Calculated properties

Crystal & Symmetry & System & Method & Remark & Result & experiment \\
\hline
KAgO & P4/nmm, tetragonal & - & DFT (r2SCAN) & - & E$_{f}$ -0.60 eV per atom & - \\
Cu$_{2}$HgZrSe$_{2}$Te$_{2}$ & Fmm2, orthorhombic & +2% biaxial strain in the (100) plane, other dimensions held & DFT (r2SCAN) & without LO-TO splitting & maximum zone-center phonon frequency (no LO-TO splitting) 243 cm^-1 & - \\
La$_{4}$Ir$_{4}$NiPd & C2/m, monoclinic & - & DFT (r2SCAN) & - & avg. distance from Ni to its 4 NNs 2.537 Å; avg. distance from Pd to its 4 NNs 2.729 Å & - \\
TiReSi & P-62m & - & DFT (r2SCAN) & - & theoretical density 10.17 g/cc; mean distance to the closest neighbouring atom 2.504 Å; unit cell dimension a 6.775 Å; lattice constant c 3.230 Å; mean distance between the titanium site and the 11 closest atoms 2.759 Å & a = 6.787, c = 3.223 Å \\